| Formula | Space group | Case | measured | Method | Remark | Result |
|---|---|---|---|---|---|---|
| rhombohedral Sc4In3N7 | #166 | (0001) in-plane biaxial strain of -1% | - | PBE | - | lattice parameter a 3.227 Å; cell length c 55.57 Å; volumetric mass density 6.188 g/cm3; average distance from each atom to its closest neighbor 2.269 Å; minimum first-shell distance around In 2.319 Å; distance from indium to the furthest atom in its first coordination sphere 2.325 Å |
| NaCl-type CdSe | - | - | CdSe (cadmoselite, wurtzite type, P63mc): density = 5.66 g/cm³ (X-ray density) | PBE | - | lattice parameter a 5.743 Å; volumetric mass density 6.712 g/cm3; average distance from each atom to its closest neighbor 2.871 Å; minimum first-shell distance around Se 2.871 Å; distance from selenium to the furthest atom in its first coordination sphere 2.871 Å |
| monoclinic Ti5S8 | #12 | - | - | r2SCAN | - | lattice parameter a 11.54 Å; cell parameter along the b axis 6.881 Å; cell length c 8.233 Å; volumetric mass density 3.491 g/cm3; average distance from each atom to its closest neighbor 2.421 Å; angle between the a and c axes of the conventional cell 133.8 deg |
| hexagonal SnHgS2 | #187 | - | - | rev-vdW-DF2 | - | lattice parameter a 4.134 Å; cell length c 16.43 Å; volumetric mass density 5.234 g/cm3; average distance from each atom to its closest neighbor 2.573 Å |
| orthorhombic ZrTaGe2 | #25 | under uniaxial strain of -1.6% in the [010] direction | - | PBEsol | - | lattice parameter a 3.072 Å; cell parameter along the b axis 4.249 Å; cell length c 5.395 Å; volumetric mass density 9.842 g/cm3; average distance from each atom to its closest neighbor 2.754 Å; minimum first-shell distance around Ta 2.728 Å |
| trigonal Ba2OTe | #156 | pressurized to 4.5 GPa | - | PBE | - | lattice parameter a 4.379 Å; cell length c 8.386 Å; volumetric mass density 4.987 g/cm3; average distance from each atom to its closest neighbor 2.713 Å; minimum first-shell distance around Te 3.168 Å; distance from tellurium to the furthest atom in its first coordination sphere 3.200 Å |
| tetragonal BaMn2Sb2 | #139 | under uniaxial strain of +2.4% in the [110] direction | unstrained BaMn2Sb2 (tetragonal ThCr2Si2-type, I4/mmm): a = 4.397, c = 14.33 Å (single crystal, 300 K, single-crystal XRD) | PBEsol | not the ground state | lattice parameter a 4.491 Å; cell length c 12.33 Å; volumetric mass density 6.553 g/cm3; average distance from each atom to its closest neighbor 2.832 Å; minimum first-shell distance around Mn 2.652 Å; distance from manganese to the furthest atom in its first coordination sphere 2.652 Å |
| monoclinic PtPdGeSi | #6 | - | - | PBEsol | - | lattice parameter a 5.676 Å; cell parameter along the b axis 3.568 Å; cell length c 6.069 Å; volumetric mass density 10.87 g/cm3; average distance from each atom to its closest neighbor 2.458 Å; angle between the a and c axes of the conventional cell 90.01 deg |
| orthorhombic YSc6AlN8 | #25 | - | - | PBE | - | lattice parameter a 3.187 Å; cell parameter along the b axis 4.563 Å; cell length c 12.78 Å; volumetric mass density 4.448 g/cm3; average distance from each atom to its closest neighbor 2.225 Å |
| monoclinic TiO | C2/m | -3% biaxial strain in the (001) plane | TiO (C2/m): a = 9.342 Å (polycrystal, powder XRD, on the paper's own axes); unstrained TiO (α, monoclinic, C2/m): density = 4.93 g/cm³ (theoretical density) | PBE | - | lattice parameter a 9.052 Å; cell parameter along the b axis 4.043 Å; cell length c 5.979 Å; volumetric mass density 5.072 g/cm3; average distance from each atom to its closest neighbor 2.018 Å; minimum first-shell distance around O 2.002 Å |
| orthorhombic CuInPI | #24 | (100) in-plane biaxial strain of -3% | - | PBEsol | - | lattice parameter a 5.969 Å; cell parameter along the b axis 5.830 Å; cell length c 11.82 Å; volumetric mass density 5.430 g/cm3; average distance from each atom to its closest neighbor 2.403 Å; minimum first-shell distance around I 2.679 Å |
| orthorhombic AgMnO2 | #63 | (001) in-plane biaxial strain of +1% | - | PBEsol | - | lattice parameter a 2.917 Å; cell parameter along the b axis 5.521 Å; cell length c 12.29 Å; volumetric mass density 6.535 g/cm3; average distance from each atom to its closest neighbor 1.971 Å; minimum first-shell distance around Ag 2.074 Å |
| orthorhombic Si4C3Ge | #38 | under uniaxial strain of +2.4% in the [010] direction | - | r2SCAN | - | lattice parameter a 3.194 Å; cell parameter along the b axis 6.821 Å; cell length c 9.373 Å; volumetric mass density 3.594 g/cm3; average distance from each atom to its closest neighbor 1.963 Å; minimum first-shell distance around Ge 2.233 Å |
| BiFeO3 | R3m | at 12 GPa | BiFeO3 (R3c) at ambient pressure: density = 8.31 g/cm³ (polycrystal, pycnometer) | PBEsol | - | lattice parameter a 5.292 Å; cell length c 6.606 Å; volumetric mass density 9.725 g/cm3; average distance from each atom to its closest neighbor 1.958 Å; minimum first-shell distance around O 1.868 Å; distance from oxygen to the furthest atom in its first coordination sphere 1.904 Å |
| trigonal Ga3Al5As8 | #156 | (11-20) in-plane biaxial strain of -2.4% | - | r2SCAN | - | lattice parameter a 3.946 Å; cell length c 25.71 Å; volumetric mass density 4.431 g/cm3; average distance from each atom to its closest neighbor 2.420 Å; minimum first-shell distance around As 2.418 Å; distance from arsenic to the furthest atom in its first coordination sphere 2.444 Å |
| rhombohedral ScBi2FeO6 | #146 | - | - | PBEsol | not the ground state | lattice parameter a 5.641 Å; cell length c 14.07 Å; volumetric mass density 7.899 g/cm3; average distance from each atom to its closest neighbor 2.055 Å; minimum first-shell distance around O 1.952 Å; distance from oxygen to the furthest atom in its first coordination sphere 2.492 Å |
| TlInGeCl3I3 | R3m | -1% biaxial strain in the (0001) plane | - | rev-vdW-DF2 | - | lattice parameter a 7.519 Å; cell length c 17.57 Å; volumetric mass density 5.090 g/cm3; average distance from each atom to its closest neighbor 2.719 Å; minimum first-shell distance around Ge 2.334 Å; distance from germanium to the furthest atom in its first coordination sphere 2.334 Å |
| PbCd4Te5 | C2/m | - | - | r2SCAN | - | lattice parameter a 14.46 Å; cell parameter along the b axis 4.373 Å; cell length c 10.68 Å; volumetric mass density 7.337 g/cm3; average distance from each atom to its closest neighbor 3.036 Å; angle between the a and c axes of the conventional cell 119.8 deg |
| triclinic Te5Se7 | #1 | (001) in-plane biaxial strain of +1% | - | PBEsol | - | lattice parameter a 5.562 Å; cell parameter along the b axis 8.286 Å; cell length c 8.226 Å; volumetric mass density 6.034 g/cm3; average distance from each atom to its closest neighbor 2.564 Å; minimum first-shell distance around Se 2.473 Å |
| trigonal PtCuAl | #156 | - | - | PBE | - | lattice parameter a 2.852 Å; cell length c 6.151 Å; volumetric mass density 10.95 g/cm3; average distance from each atom to its closest neighbor 2.575 Å |
| NbMoSe3S | P3m1 | -1.5% biaxial strain in the (0001) plane | - | PBE+D3(BJ) | - | lattice parameter a 3.273 Å; cell length c 12.49 Å; volumetric mass density 6.562 g/cm3; average distance from each atom to its closest neighbor 2.508 Å; minimum first-shell distance around S 2.445 Å; distance from sulfur to the furthest atom in its first coordination sphere 2.445 Å |
| fcc Ca | Fm-3m | - | a = 5.58 Å, density = 1.54 g/cm³ (given as relative density) | PBEsol | - | lattice parameter a 5.456 Å; volumetric mass density 1.639 g/cm3; average distance from each atom to its closest neighbor 3.858 Å; min. NN distance for Ca 3.858 Å |
| monoclinic TaWSe4 | #12 | (100) in-plane biaxial strain of -1.5% | unstrained W0.50Ta0.50Se2 (alloy, CdCl2 type, R-3m): density = 8.999 g/cm³ (powder, X-ray density) | PBE+D3(BJ) | - | lattice parameter a 26.04 Å; cell parameter along the b axis 3.304 Å; cell length c 5.724 Å; volumetric mass density 9.407 g/cm3; average distance from each atom to its closest neighbor 2.545 Å; minimum first-shell distance around W 2.538 Å |
| rhombohedral Co3Zn2 | #166 | ferromagnetic | - | PBE | - | lattice parameter a 2.578 Å; cell length c 31.26 Å; volumetric mass density 8.517 g/cm3; average distance from each atom to its closest neighbor 2.511 Å |